Crystal, Space group, Case, measured, Method, Remark, Result
orthorhombic NbNiSi, Imma, -, -, DFT (LDA), -, density of states within about 0.2 eV of the Fermi level 0.674 states/eV per atom
orthorhombic RaAu₂F₆, Immm, -, -, DFT-PBEsol, -, density of states within about 0.2 eV of the Fermi level 0.178 states/eV per atom
monoclinic MoW₅, C2/m, -, -, vdW-DF-cx, -, density of states within about 0.2 eV of the Fermi level 0.493 states/eV per atom
trigonal ZrCr₂SiC₄, P3m1, using the TiCr₂SiC₄ cell parameters, -, TPSS, "doubtful: the average over energy may be far from the value at the Fermi level itself, and can even change the other way", density of states within about 0.2 eV of the Fermi level 0.468 states/eV per atom
monoclinic FeC₂N₂S₂, C2/m, +1.5% axial strain in the [100] direction, "unstrained FeC2N2S2 (C2/m): ordered moment = 4.95 μB (for Fe, 10 K, neutron powder diffraction)", rVV10, not the ground state, "density of states within about 0.2 eV of the Fermi level 0.394 states/eV per atom; spin polarisation near the Fermi level -94.00 %; largest spin moment on one atom 3.247 μB; energy relative to the unstrained cell 1.233 meV/atom; uniaxial stress, positive in tension 1.607 GPa"
hexagonal Ti₂PtNiAl₂, P6̄m2, -, -, WC, -, density of states within about 0.2 eV of the Fermi level 0.796 states/eV per atom
Al2C, P-3m1, -, -, DFT-PBEsol, -, "density of states within about 0.2 eV of the Fermi level 0.149 states/eV per atom; Drude plasma energy (mean over directions) 4.523 eV; Drude plasma energy (in the basal plane) 4.356 eV; Drude plasma energy (along c) 4.839 eV; resistivity times mean free path, ρλ (mean over directions) 20.54 10⁻¹⁶ Ω m²; resistivity times mean free path, ρλ (in the basal plane) 24.15 10⁻¹⁶ Ω m²"
hexagonal Mo₂Pt₃Ni, P6̄m2, -, -, DFT (LDA), -, density of states within about 0.2 eV of the Fermi level 0.994 states/eV per atom
rhombohedral Cu₃Sn₂S₂, R3̄m, using the Pd₃Sn₂S₂ cell parameters, -, DFT-HSE06, doubtful, density of states within about 0.2 eV of the Fermi level 0.402 states/eV per atom
TiCo3B, Pm-3m, -, -, DFT-PBEsol, "doubtful: the average over energy may be far from the value at the Fermi level itself, and can even change the other way", density of states within about 0.2 eV of the Fermi level 0.286 states/eV per atom
hexagonal Hf₂Ti₂Al₃, P6/mmm, -, -, DFT-r2SCAN, -, density of states within about 0.2 eV of the Fermi level 0.475 states/eV per atom
tetragonal MoNi₂Al, P4/mmm, -, -, BEEF-vdW, -, density of states within about 0.2 eV of the Fermi level 0.882 states/eV per atom
hexagonal GaO (gallium(II) oxide), P6₃mc, -, -, DFT-HSE06, -, density of states within about 0.2 eV of the Fermi level 0.269 states/eV per atom; mean Fermi velocity 7.823 10⁵ m/s
orthorhombic Pt₂B, Pnnm, -, -, MS-B86bl, -, density of states within about 0.2 eV of the Fermi level 0.272 states/eV per atom
monoclinic In₂AlSb₃, Cm, -, -, WC, -, density of states within about 0.2 eV of the Fermi level 0.409 states/eV per atom
orthorhombic BaNi₂P₄, -, -, -, rMS-RPBEl, -, density of states within about 0.2 eV of the Fermi level 0.291 states/eV per atom
hexagonal Nb₄N₂SnS, P6̄m2, using the Nb₄B₂SnS cell parameters, -, DFT (LDA), -, density of states within about 0.2 eV of the Fermi level 0.810 states/eV per atom
orthorhombic TaAlB, Cmcm, using the MoAlB cell parameters, -, DFT-r2SCAN, -, "density of states within about 0.2 eV of the Fermi level 0.315 states/eV per atom; Drude plasma energy (mean over directions) 5.311 eV; resistivity times mean free path, ρλ (mean over directions) 11.90 10⁻¹⁶ Ω m²"
AgCuSn, Amm2, -, -, DFT (LDA), -, density of states within about 0.2 eV of the Fermi level 0.329 states/eV per atom; mean Fermi velocity 9.745 10⁵ m/s
indium(II) telluride-II, -, shear strain of +3% between the [001] and [110] directions, -, DFT-PBEsol, -, density of states within about 0.2 eV of the Fermi level 0.462 states/eV per atom; mean Fermi velocity 10.05 10⁵ m/s; energy relative to the unstrained cell 1.212 meV/atom; shear stress 0.436 GPa
V6GaSb, Pm-3, on the lattice of V6SnSb, -, r2SCAN+SOC, -, density of states within about 0.2 eV of the Fermi level 1.494 states/eV per atom
HfMoSe2Te2, P-6m2, on the lattice of TiMoSe2Te2, -, rev-vdW-DF2, -, density of states within about 0.2 eV of the Fermi level 0.740 states/eV per atom
monoclinic La₄SiSeS₂, P2/m, using the Y₄SiSeS₂ cell parameters, -, DFT-HSE06, -, density of states within about 0.2 eV of the Fermi level 0.278 states/eV per atom
tetragonal Mg₂Y₂Au₂AgZn, P4̄m2, -, -, DFT-r2SCAN, -, density of states within about 0.2 eV of the Fermi level 0.555 states/eV per atom